Simulation summary

Q: What does GGA-PBE give for LaCuS2 in P2_1/c ([010] axis strained uniaxially by -2%)?
A: The volume per atom is 21.0 Å3/atom.
As measured, unstrained LaCuS2 (P21/c) has a volume of 20.70 Å³/atom (diffraction).

Task: estimate the HSE06@PBE result for rubidium auride in Pm-3m ((001)-plane biaxial strain: +2.25%).
Answer: calculated band gap 0.52 eV

Q: What does revPBE give for a 2D slab of tin diselenide?
A: The lowest q = 0 optical phonon frequency ν_opt (minus sign if imaginary) is 103.6 cm^-1.

Task: estimate the WC result for InBeN in Cmce.
Answer: D(E) averaged from about 0.4 eV below to about 0.4 eV above EF 0.097 states/eV per atom

Q: What does PBE+D3(BJ) give for NbSSe in P3m1?
A: The heat of formation is -1.03 eV per atom.

Task: estimate the GGA-PBEsol result for Al3GaO6 in R3 (at 4 GPa).
Answer: lattice parameter a 4.808 angstrom, c lattice constant 13.04 angstrom, theoretical density 4.707 g/cm3, average distance from each atom to its closest neighbor 1.863 angstrom, minimum first-shell coordination distance d_min of O 1.857 angstrom and maximum distance from O to its first-shell neighbors 2.084 angstrom

Task: estimate the revPBE result for In2GaP3 in Imm2 (remark: doubtful: it includes the strain energy of another functional's geometry).
Answer: heat of formation -0.30 eV per atom

Task: estimate the r²SCAN result for Ga5PAs4 in R3m.
Answer: average electron effective mass 0.07 mₑ

Task: estimate the MACE-MPA-0 (machine-learned potential) result for Nb2Al3Co3 in P-4m2.
Answer: VRH shear modulus G 44.64 GPa, VRH Young's modulus 121.8 GPa, second-order elastic constant C11 172.8 GPa, second-order elastic constant C12 153.1 GPa, second-order elastic constant C13 125.7 GPa and second-order elastic constant C33 193.7 GPa

Q: What does PW91 give for Ba2Pd4PSb3 in P4mm?
A: The D(E) averaged from about 0.2 eV below to about 0.2 eV above EF is 0.480 states/eV per atom.

Task: estimate the GGA-PBEsol result for nickel.
Answer: theoretical density 9.359 g/cm3, average distance from each atom to its closest neighbor 2.451 angstrom, lattice parameter a 3.467 angstrom and average Ni-site bond length (12 nearest neighbors) 2.451 angstrom
Experimentally, it has a density of 8.9 g/cm³ (fcc, 298 K) and a = 3.525 Å (cubic).

Q: What does LDA give for CrTiCN in P4/mmm (remark: not the ground state)?
A: The magnetization M is 0.40 μB per atom.

Q: What does PW91 give for NiFe in R-3m?
A: The D(E) averaged from about 0.2 eV below to about 0.2 eV above EF is 0.905 states/eV per atom, the mean Fermi velocity ⟨vF⟩ is 3.520 10⁵ m/s, the electron spin polarization in an energy window around EF is -45.14 % and the largest local magnetic moment (spin contribution) is 2.402 μB.
Experimentally, NiFe (alloy, Fm-3m) has an ordered moment of 2.6 μB (for Fe, neutron diffuse scattering).

Q: What does GGA-PBE give for a 2D slab of cadmium bromide?
A: The ionisation energy is 7.29 eV.

Task: estimate the GFN1-xTB (tight binding) result for In5P4Sb in I-4m2 ([100] axis strained uniaxially by +1%).
Answer: ΔE vs. the undeformed cell 0.498 meV atom⁻¹ and uniaxial stress (tension positive) 0.591 GPa

Q: What does GGA-PBE give for LaBiAl2O6 in I-42m?
A: The harmonic average of the effective mass of holes over crystal directions is 1.190 mₑ.